Simulation summary

Q: What does PET-MAD-S 1.6 (machine-learned potential) give for tetragonal ordered Si1.5Ge0.5C [I-4m2]?
A: The bulk modulus K is 163 GPa.

Task: estimate the rev-vdW-DF2 result for a 2D form of α-SnO [P4/nmm] (1L).
Answer: average nearest-neighbor distance 2.244 Å, vertical distance between the top and bottom atoms 2.373 Å and unit cell dimension a 3.810 Å

Task: estimate the PET-OMAD-S (machine-learned potential) result for hexagonal HfMoN2 [P-6m2].
Answer: formation energy -1.08 eV/atom

Task: estimate the r²SCAN result for orthorhombic YNiC2(010) surface [Amm2] (9.0 Å thick).
Answer: work function Φ 4.23 eV

As measured, Mg3La (Fm-3m) has a volume of 26.16 Å³/atom (diffraction).
Task: estimate the PET-OMAD-S (machine-learned potential) result for cubic Mg3La [Fm-3m].
Answer: cell volume per atom 26.0 Å3/atom

Task: estimate the GGA-PBE result for orthorhombic MoGeSi [Pmn21] (remark: doubtful: it includes the strain energy of another functional's geometry).
Answer: formation energy -0.27 eV/atom

Task: estimate the PBE+D3(BJ) result for the Fe_Mo defect (site 1 of 2) in trigonal ordered W0.5Mo0.5S0.75Se1.25 [P3m1] (1-in-6 replacement).
Answer: substitutional energy 2.59 eV

Q: What does r²SCAN give for the Ga_Ge defect in tetragonal ordered Ge0.5Si0.5C [P-4m2] (1-in-8 replacement)?
A: The unit cell dimension a is 3.155 Å, the c is 4.476 Å, the ⟨d_NN⟩ (dopant site, 4-fold coordination) is 2.012 Å and the ΔV/V (per-atom volumes) is 0.327 %.

Q: What does SevenNet-0 (machine-learned potential) give for Cd4SeSTe2 [Pm]?
A: The cell volume per atom is 32.1 Å3/atom.

Experimentally, In (I4/mmm) has a mean surface energy of 0.63 J/m² (generally measured just below melting point).
Q: What does PET-OMAD-S (machine-learned potential) give for the (111) surface of In [Im-3m] (14.3 Å film)?
A: The surface formation energy is 0.48 J/m².

Task: estimate the GGA-PBE result for hexagonal TiSiC2 [P63mc].
Answer: bulk modulus K 180 GPa

Q: What does PBE+D3(BJ) give for the (11-20) surface of ZnSnN2 [R3m] (6.8 Å film)?
A: The ionisation energy is 5.23 eV.